## W3SnNa10S16 [No. 82], element: Na, temperature: 600, vacancies: 2
PET-MAD corrected by r2SCAN, by classical dynamics results
log10 of Na's tracer diffusion coefficient (or its upper limit) at 600 K with 2% of its sites empty, in dynamics under a potential corrected by DFT: -4.82 cm²/s
log ionic conductivity of Na (or its upper limit) at 600 K with 2% of its sites empty: 0.09 log₁₀ of S/cm
activation energy of Na's diffusion with 2% of its sites empty, in dynamics under a potential corrected by DFT: 0.16 eV

## orthorhombic PuBaO3
r2SCAN+rVV10 results
volume: 16.6 Å³/atom
lab value: volume 16.84 Å³/atom (diffraction)

## LiCuMgSiO4 [Pc]
derived from HSE06, and from the study of self-trapping (r2SCAN, with the carrier's self-interaction removed), with any spin-orbit correction results
theoretical band gap, with any spin-orbit shift, less the depth of the self-trapped hole's level: 1.25 eV

## ZrHfBa2O6 [No. 225]
hybrid DFT (HSE06) results
theoretical least direct gap: 4.93 eV
theoretical band gap with spin-orbit coupling: 4.88 eV
density: 7.26 g/cm³
energy above competing phases: 0 meV/atom

## Pt4YK [No. 164]
DFT (r2SCAN) results
density: 13.03 g/cm³
energy above competing phases: 84 meV/atom
cohesive energy: 5.31 eV/atom
states at Fermi level: 0.58 per eV per atom

## Mg2NiH4 [C2/c], (111) surface, slab: large
the study of adsorption in HSE06+D4 (starting from r2SCAN's structures) results
adsorption energy of CO by HSE06+D4: -0.38 eV

## YBiTe [P4/nmm]
DFT (r2SCAN) results
density: 7.85 g/cm³
energy above competing phases: 19 meV/atom
cohesive energy: 4.07 eV/atom
states at Fermi level: 0.14 per eV per atom

## Zn21S20 [Cm]
DFT (r2SCAN) results
density: 4.18 g/cm³
energy above competing phases: 38 meV/atom
cohesive energy: 3.12 eV/atom

## MoO3 [Fdd2]
DFT (r2SCAN) results
theoretical band gap: 2.26 eV
lab value: MoO3 (Pnma): band gap 2.9 eV (direct)

## MgInAsTe [P-3m1]
r2SCAN+rVV10 results
theoretical band gap: 0.00 eV

## TaHoO4 [No. 15]
DFT (r2SCAN) results
remark: 4f levels left out
theoretical band gap: 4.66 eV

## SnLa2CaO6 [No. 148]
hybrid DFT (HSE06) results
theoretical least direct gap: 6.11 eV

## SrFe2As2 [I4/mmm]
DFT (r2SCAN) results
formation energy: -0.64 eV/atom

## Pd4Fe3 [No. 12]
DFT (r2SCAN) results
bulk modulus: 175 GPa

## Zr2CoSb2 [F-43m]
DFT (r2SCAN) results
density: 7.51 g/cm³
energy above competing phases: 119 meV/atom
cohesive energy: 4.91 eV/atom
states at Fermi level: 0.51 per eV per atom

## ThZn2Rb2SeS4 [No. 12]
hybrid DFT (HSE06) results
theoretical band gap: 2.01 eV

## YDy3Se6 [No. 146]
DFT (r2SCAN) results
volume: 28.7 Å³/atom

## V2ZnO6 [No. 60]
hybrid DFT (HSE06) results
theoretical least direct gap: 3.55 eV
lab value: V2ZnO6 (C2/m): smallest direct gap 2.6 eV (powder, diffuse reflectance)

## Zr2CN4 [No. 164]
hybrid DFT (HSE06) results
formation energy: -1.17 eV/atom

## Sn8In3Rh9Rb3 [No. 187]
r2SCAN+rVV10 results
volume: 25.1 Å³/atom

## TiV2ZnC2 [P63/mmc], interstitial He
DFT (r2SCAN) results
binding energy of one added He atom: -1.78 eV
volume that one added He atom takes up: 6.4 Å³
change of the cell's net moment with one He atom added: 0.00 μB

## Pb26CsSe26F [No. 225]
HSEsol results
volume: 28.4 Å³/atom

## Cs2HfI4Br2 [C2/m]
hybrid DFT (HSE06) results
theoretical least direct gap: 3.11 eV
theoretical band gap with spin-orbit coupling: 2.95 eV

## Fe2Mn6V7 [No. 123]
DFT (r2SCAN) results
largest atomic moment: 2.83 μB
magnetisation: 0.27 T
size of the spin polarisation at Fermi level: 1 %

## Sr5GaO2 [Cmmm], (010) surface
DFT (r2SCAN) results
surface energy: 0.42 J/m2

## corundum-type V2O3 [No. 167], (01-12)-oriented surface
DFT (r2SCAN) results
adsorption energy of whole H2 in r2SCAN: -0.26 eV

## Mo2SiS6 [No. 39]
r2SCAN+rVV10 results
volume: 22.8 Å³/atom

## N-Nb2O5 [C2/m]
hybrid DFT (HSE06) results
theoretical least direct gap: 3.47 eV
theoretical band gap with spin-orbit coupling: 3.03 eV
lab value: Nb2O5 (orthorhombic, Pbam): band gap 3.5 eV; Nb2O5 (phase not stated): band gap 3.4 eV (approximate)

## Ti5Si3C [No. 193]
DFT (r2SCAN) results
shear modulus: 120 GPa
Young's modulus: 288 GPa

## WO3 [No. 129]
hybrid DFT (HSE06) results
theoretical band gap: 1.74 eV
lab value: WO3 (P21/c): band gap 2.75 eV (crystalline)

## PtIr5Os2Mo2 [No. 12]
DFT (r2SCAN) results
magnetic moment: 0.00 μB/atom

## BiHg4K24AsTe10 [No. 160]
r2SCAN+rVV10 results
shear modulus: 8 GPa
Young's modulus: 21 GPa